DFT results

At the PBEsol level, Au7Ni2 [P-31m] (-1.5% uniaxial strain along [1-100]) shows a density of states within about 0.2 eV of the Fermi energy of 0.611 states/eV per atom, a strain energy of 1.215 meV/atom and a uniaxial tensile stress (negative in compression) of -1.680 GPa.
According to PBEsol, Ag1 Gd2 Zn1 [No. 123] (+2% biaxial strain parallel to (001), zero out-of-plane strain) has a density of states within about 0.2 eV of the Fermi energy of 0.935 states/eV per atom, a mean Fermi speed of 2.668 10⁵ m/s, a spin polarisation in the vicinity of the Fermi level of -1.97 %, a highest spin magnetic moment among all atomic sites of 7.126 Bohr magnetons, a strain energy of 8.106 meV/atom and an average in-plane stress (tensile positive) of 2.684 GPa.
At the PBEsol level, Cs1 Rb3 Rh2 Sb4 [No. 38] (remark: doubtful) shows a density of states within about 0.2 eV of the Fermi energy of 0.462 states/eV per atom.
At the BEEF-vdW level, S4 Se2 V2 W1 [No. 156] shows a density of states within about 0.2 eV of the Fermi energy of 0.341 states/eV per atom, a spin polarisation in the vicinity of the Fermi level of -65.19 % and a highest spin magnetic moment among all atomic sites of 0.938 Bohr magnetons.
Experiment gives V2O3 (R-3c) an ordered moment of 1.2 μB (for V). According to mBEEF, karelianite (vanadium sesquioxide) has a density of states within about 0.2 eV of the Fermi energy of 0.530 states/eV per atom, a spin polarisation in the vicinity of the Fermi level of 100 % and a highest spin magnetic moment among all atomic sites of 1.980 Bohr magnetons.
At the PBEsol level, Bi2LaAlO6 [P4/mmm] shows a density of states within about 0.2 eV of the Fermi energy of 0.093 states/eV per atom.
At the LAK level, Al1 Mn3 Ta2 [No. 123] shows a density of states within about 0.2 eV of the Fermi energy of 0.373 states/eV per atom, a spin polarisation in the vicinity of the Fermi level of -6.11 % and a highest spin magnetic moment among all atomic sites of 3.390 Bohr magnetons.
At the LAK level, P1 Sb2 Y3 [No. 164] (ε_biax = +1.5% in the (0001) plane) shows a density of states within about 0.2 eV of the Fermi energy of 0.116 states/eV per atom.
Measurements on Pd2 Sn1 U2 (P4/mbm) find an ordered moment of 2 μB (for U, 10 K, neutron diffraction). According to PBEsol+SOC, Pd2 Sn1 U2 [No. 127] has a density of states within about 0.2 eV of the Fermi energy of 2.530 states/eV per atom, a highest spin magnetic moment among all atomic sites of 1.585 Bohr magnetons and a magnitude of the largest atomic orbital magnetic moment of 2.303 Bohr magnetons.
According to r2SCAN+rVV10, Hg1 Pb1 Se2 [No. 38] has a density of states within about 0.2 eV of the Fermi energy of 0.281 states/eV per atom and a mean Fermi speed of 4.258 10⁵ m/s.
At the PBEsol level, C1 Si3 Sn6 [No. 119] (at 4 GPa) shows a density of states within about 0.2 eV of the Fermi energy of 0.192 states/eV per atom.
At the LDA level, Br6 Nb1 Rb2 [No. 225] shows a density of states within about 0.2 eV of the Fermi energy of 1.046 states/eV per atom.
At the r2SCAN-L level, Nb3Ta2Mo4 [P-3m1] (remark: doubtful) shows a density of states within about 0.2 eV of the Fermi energy of 0.721 states/eV per atom.
According to LDA (VWN), PuPt [Pm-3m] has a density of states within about 0.2 eV of the Fermi energy of 3.749 states/eV per atom, a mean Fermi speed of 1.420 10⁵ m/s, a spin polarisation in the vicinity of the Fermi level of 88.21 % and a highest spin magnetic moment among all atomic sites of 4.827 Bohr magnetons.
At the LDA level, cubic LaCuO₃ (at 16 GPa) shows a density of states within about 0.2 eV of the Fermi energy of 0.201 states/eV per atom.
At the HSE06 level, Cu1 Mg2 Zr1 [No. 123] shows a density of states within about 0.2 eV of the Fermi energy of 0.524 states/eV per atom and a mean Fermi speed of 7.092 10⁵ m/s.
According to r²SCAN, In3 Rh4 Sc1 [No. 47] (uniaxially strained by +3% along [010], zero transverse strain) has a density of states within about 0.2 eV of the Fermi energy of 0.304 states/eV per atom, a strain energy of 10.51 meV/atom and a uniaxial tensile stress (negative in compression) of 6.863 GPa.
At the TM level, As2 Ga2 S3 Te3 [No. 160] (ε_biax = -1% in the (0001) plane) (remark: doubtful: the average over energy may be far from the value at the Fermi level itself, and can even change the other way) shows a density of states within about 0.2 eV of the Fermi energy of 0.161 states/eV per atom.
According to optPBE-vdW, Cu1 Ir1 Mg1 Zn1 [No. 47] has a density of states within about 0.2 eV of the Fermi energy of 0.297 states/eV per atom and a mean Fermi speed of 6.679 10⁵ m/s.
According to WC, Ge3 Sr1 Zn4 [No. 123] has a density of states within about 0.2 eV of the Fermi energy of 0.227 states/eV per atom.
According to r²SCAN, Co1 Fe3 Mn2 [No. 12] (ε_biax = +0.8% in the (001) plane) has a density of states within about 0.2 eV of the Fermi energy of 1.082 states/eV per atom, a spin polarisation in the vicinity of the Fermi level of -11.12 % and a highest spin magnetic moment among all atomic sites of 2.950 Bohr magnetons.
At the rMS-RPBEl level, Ga1 Ge1 In2 La6 [No. 22] shows a density of states within about 0.2 eV of the Fermi energy of 0.762 states/eV per atom.
At the PBEsol level, Ge4 Hf1 Mo2 Ti3 [No. 38] (at the lattice parameters of HfZr₃Mo₂Ge₄) shows a density of states within about 0.2 eV of the Fermi energy of 0.444 states/eV per atom.
At the PBEsol level, rock-salt vanadium nitride [No. 225] shows a density of states within about 0.2 eV of the Fermi energy of 0.825 states/eV per atom and a mean Fermi speed of 4.461 10⁵ m/s.